SnSSe, freestanding sheet by optB88-vdW → electron effective mass 0.36 m₀
hcp platinum by PET-OMat-S (machine-learned potential) → elastic constant C<sub>44</sub> 25.54 GPa, Poisson's ratio (Hill) 0.443, v<sub>L</sub> (polycrystal) 3.727 km/s, transverse elastic wave velocity in the polycrystal 1.190 km/s, Debye characteristic temperature from elastic data 161.0 K [measured: Pt (Fm-3m): longitudinal speed of sound 4.08 km/s (polycrystal), transverse speed of sound 1730 m/s (293 K), Debye temperature 235 K (from the heat capacity); Pt (phase not stated): Poisson's ratio 0.39 (293 K, isotropic solid)]
cobalt nickel silicide CoNiSi<sub>4</sub> (P4/mmm, tetragonal), +2% uniaxial deformation along [001], cell otherwise fixed by GFN1-xTB (tight binding) → E(ε) − E(0) 2.667 meV per atom, uniaxial tensile stress (negative in compression) 2.537 GPa
tetragonal calcium titanate (I4/mcm, tetragonal), +2% biaxial strain parallel to (001) by RPBE → atomic volume 12.1 Å³ per atom [measured: unstrained CaTiO3 (I4/mcm): volume 11.76 Å³/atom (298 K, diffraction)]
indium gallium aluminum sulfide In<sub>2</sub>GaAlS<sub>6</sub> (P-6m2, hexagonal), pressurized to 0.5 GPa by GGA-PBE → volumetric change -0.660 %
ordered NiGe<sub>0.25</sub>Si<sub>0.75</sub> (R3, rhombohedral), -1% biaxial strain parallel to (0001) by MACE-MPA-0 (machine-learned potential) → atomic volume 11.6 Å³ per atom
InGaAsSb (Cm, monoclinic) by vdW-DF-cx → formation energy per atom -0.12 eV atom⁻¹
Ti<sub>3</sub>W<sub>2</sub>Al<sub>11</sub> intermetallic (P4mm, tetragonal) by RPBE (remark: doubtful: the average over energy may be far from the value at the Fermi level itself, and can even change the other way) → electronic DOS in a window of about ±0.4 eV centered on the Fermi energy 0.406 states/eV per atom
AlBNP (P3m1) by HSE06@PBE → computed direct band gap 2.128 eV
Tl<sub>8</sub>C<sub>4</sub>Te<sub>2</sub>SeS (R3m, rhombohedral) by r²SCAN → atomic volume 25.7 Å³ per atom
sulvanite-type copper tantalum sulfide by r²SCAN → atomic volume 20.7 Å³ per atom
AlF3 (Pm-3m), -1% biaxial strain in the (001) plane by r²SCAN → E(ε) − E(0) 3.236 meV per atom, average in-plane normal stress (+ tensile, − compressive) -3.868 GPa